| Formula | Symmetry | Functional | V/N [Å3/atom] | lab value |
|---|---|---|---|---|
| alpha-scandium | - | LDA | 22.5 | volume = 25.00 Å³/atom (diffraction) |
| Al2PAs | Pm | GFN1-xTB (tight binding) | 21.4 | - |